With DFT (r2SCAN), we obtain for AuCu6Si (P-6m2, No. 187) a bulk resistivity at room temperature of 9.3 micro-ohm cm. Calculations on NbSiAs (P4/nmm, No. 129) with DFT (r2SCAN) (remark: doubtful) yield a bulk resistivity at room temperature of 41.6 micro-ohm cm. In the lab, NbSiAs (P4/nmm) shows a resistivity of 410 μΩ cm (300 K).